With DFT (PBEsol), we obtain for Co2ZnSn (Fm-3m) (+0.8% biaxial strain in the (110) plane) a total magnetic moment per atom of 0.09 Bohr magnetons per atom.
Calculations on manganese gallium sulfide (MnGa2S4) (I-4, tetragonal) ((001) in-plane biaxial strain of +3%) with rVV10+U yield a total magnetic moment per atom of 0.71 Bohr magnetons per atom.
With SCAN, we obtain for TiMnRhGe (F-43m) (on the lattice of TiMnRhSn) (remark: doubtful) a total magnetic moment per atom of 0.71 Bohr magnetons per atom.
With rev-vdW-DF2, we obtain for Cu8Mn (I4/mmm, tetragonal) (using the MnPt8 cell parameters) a total magnetic moment per atom of 0.47 Bohr magnetons per atom.
Calculations on ZrTiVS6 (Cm) (on the lattice of ZrTiSnS6) with r2SCAN+D3(BJ) yield a total magnetic moment per atom of 0.11 Bohr magnetons per atom.
With DFT (PBEsol), we obtain for Co6ZnGaPb4 (P6/mmm) (remark: doubtful) a total magnetic moment per atom of 0.31 Bohr magnetons per atom.
In experiments on unstrained Fe3Ge (Fm-3m), the saturation moment per atom is 1.323 μB (saturation magnetisation). With r2SCAN meta-GGA, we obtain for Fe3Ge (Fm-3m, cubic) (uniaxial ε_[111] = +2.4%, ε_⊥ = 0) a total magnetic moment per atom of 1.83 Bohr magnetons per atom.
With r2SCAN meta-GGA, we obtain for Ni3Au2 (I4/mmm, tetragonal) (at 3 gigapascals) a total magnetic moment per atom of 0.31 Bohr magnetons per atom.
Experimentally, SnCo2Zr (L2_1, Fm-3m) has a saturation moment per atom of 0.378 μB. With r2SCAN+rVV10, we obtain for SnCo2Zr (I4/mmm, tetragonal) a total magnetic moment per atom of 0.50 Bohr magnetons per atom.
Calculations on Au2NiIn (I4/mmm) (on the lattice of Au2AgIn) with r2SCAN meta-GGA yield a total magnetic moment per atom of 0.00 Bohr magnetons per atom.
Calculations on Mg3Mn2HgSe6 (P3m1) (on the lattice of Mg3Mn2HgS6) with HSE06 hybrid DFT yield a total magnetic moment per atom of 0.83 Bohr magnetons per atom.
With r2SCAN-L, we obtain for Cu3Co (Pmmm) a total magnetic moment per atom of 0.41 Bohr magnetons per atom.
With DFT-LDA, we obtain for MnPSe4 (P-1, triclinic) a total magnetic moment per atom of 0.36 Bohr magnetons per atom.
With r2SCAN meta-GGA, we obtain for Al3Cu2Mn (Cmmm, orthorhombic) a total magnetic moment per atom of 0.00 Bohr magnetons per atom.
With DFT (PBEsol), we obtain for ZrMnO3 (R-3, rhombohedral) a total magnetic moment per atom of 0.00 Bohr magnetons per atom.
Calculations on ZnFe6Ge (P4/mmm, tetragonal) ((001) in-plane biaxial strain of -1.6%) with r2SCAN meta-GGA yield a total magnetic moment per atom of 1.84 Bohr magnetons per atom.
Calculations on ZrCo4Cu (F-43m) with DFT-LDA yield a total magnetic moment per atom of 0.60 Bohr magnetons per atom.
With r2SCAN meta-GGA, we obtain for plutonium(III) chloride (PuCl3) (P63/m, hexagonal) ((0001) in-plane biaxial strain of +3%) a total magnetic moment per atom of 1.25 Bohr magnetons per atom.
Calculations on CdNiC2O6 (R-3) with r2SCAN+rVV10 yield a total magnetic moment per atom of 0.20 Bohr magnetons per atom.
Calculations on Ni3Pt3Co3W2Mn (P-1, triclinic) with r2SCAN meta-GGA yield a total magnetic moment per atom of 0.74 Bohr magnetons per atom.
Calculations on NiFe3Ta2 (R-3m, rhombohedral) with HSE06 hybrid DFT yield a total magnetic moment per atom of 1.31 Bohr magnetons per atom.
With r2SCAN meta-GGA, we obtain for TiAg2Au (I4/mmm) (remark: doubtful: it relaxed to a cell whose proportions differ from the given one's by over 8%) a total magnetic moment per atom of 0.34 Bohr magnetons per atom.
With r2SCAN meta-GGA, we obtain for Mn2CaP2 (P-3m1, trigonal) (under uniaxial strain of -1.5% in the [0001] direction) a total magnetic moment per atom of 1.20 Bohr magnetons per atom.
In experiments on SrFeO3 (Pm-3m), the saturation moment per atom is 0.7 μB (in a saturating field, 4 K, pulsed-field magnetization along [111]). Calculations on cubic perovskite SrFeO3 (Pm-3m) with r2SCAN meta-GGA yield a total magnetic moment per atom of 0.78 Bohr magnetons per atom.